DFT results

LuF3 (space group P-3m1, #164) was studied in GGA-PBEsol (remark: doubtful), where its volume equals 13 Å³ per atom.

Ru3Mo3P2 (space group Pm, #6) (at 4 GPa) was studied in GGA-PBEsol, where its volume equals 14 Å³ per atom.

Within PET-OMAD-S (machine-learned potential), In2Al3P3Sb2 (space group Cm, #8) is found to have a volume of 26 Å³ per atom.

Sn3Si (space group P-4m2, #115) was studied in r²SCAN, where its volume equals 31 Å³ per atom.

Within GGA-PBEsol, Zn2Na (space group P6/mmm, #191) (at 4 GPa) is found to have a volume of 16 Å³ per atom.

Within MACE-MPA-0+D3(BJ) (machine-learned potential), SnTi2BaO6 (space group P4/mmm, #123) is found to have a volume of 13 Å³ per atom.

Experiment gives Bi (R-3m) a volume of 35.38 Å³/atom (diffraction). Within PET-MAD-S 1.6 (machine-learned potential), Bi (space group Pmma) (started as Pmma) (remark: doubtful) is found to have a volume of 34 Å³ per atom.

Ir3LaSi2 (space group P6/mmm, #191) (at 2.5 GPa) was studied in r²SCAN, where its volume equals 17 Å³ per atom.

SnSi3Ge4 (space group P-43m, #215) was studied in GGA-PBE, where its volume equals 24 Å³ per atom.

Al3NPAs (space group P3m1, #156) (-0.8% (0001) biaxial strain) was studied in GGA-PBEsol, where its volume equals 17 Å³ per atom.

InAlN2 (space group R3m, #160) (+1% (0001) biaxial strain) was studied in PET-OMAD-S (machine-learned potential), where its volume equals 13 Å³ per atom.

V2Cr3Si3 (space group Ibam, #72) was studied in GGA-PBE, where its volume equals 12 Å³ per atom.

LuLaO3 (space group C2/m, #12) (-1% strain applied along the [100] axis) was studied in MACE-MPA-0+D3(BJ) (machine-learned potential), where its volume equals 14 Å³ per atom.

Within rVV10, L12 Ru3Nb is found to have a volume of 15 Å³ per atom.

When unstrained BiCu3S3 (P212121) is measured, the volume is 19.26 Å³/atom (diffraction). BiCu3S3 (space group R-3) (+0.8% biaxial strain in the (0001) plane) was studied in GGA-PBEsol, where its volume equals 18 Å³ per atom.

Experiment gives Mg2SiO4 (Pnma) at ambient pressure a volume of 10.37 Å³/atom (diffraction). Within PBE+D3(BJ), Mg2SiO4 (space group I4/mmm) (at 2.5 GPa) is found to have a volume of 9 Å³ per atom.

HgCu2SiTe4 (space group C2, #5) was studied in r²SCAN, where its volume equals 28 Å³ per atom.

ilmenite SnCdO3 was studied in GGA-PBEsol, where its volume equals 13 Å³ per atom.

Experimentally, MnSnO3 (R-3) has a volume of 12.02 Å³/atom (diffraction). Within SevenNet-l3i5 (machine-learned potential), ilmenite-type MnSnO3 (remark: not the ground state) is found to have a volume of 13 Å³ per atom.

Within GGA-PBEsol, HfZrO4 (space group P-4m2) (+3% biaxial strain in the (001) plane) is found to have a volume of 11 Å³ per atom.

GeC (space group P3m1, #156) (-4.5% (0001) biaxial strain) was studied in GGA-PBEsol, where its volume equals 11 Å³ per atom.

When Mo (Im-3m) is measured, the volume is 15.58 Å³/atom (diffraction). Within spline MEAM (force field), body-centered cubic Mo is found to have a volume of 16 Å³ per atom.

BaO (space group P4/nmm) was studied in PBE+D3(BJ), where its volume equals 21 Å³ per atom.

Within DFT-LDA, YSc2In2N5 (space group Imm2) (+1% biaxial strain in the (001) plane) is found to have a volume of 12 Å³ per atom.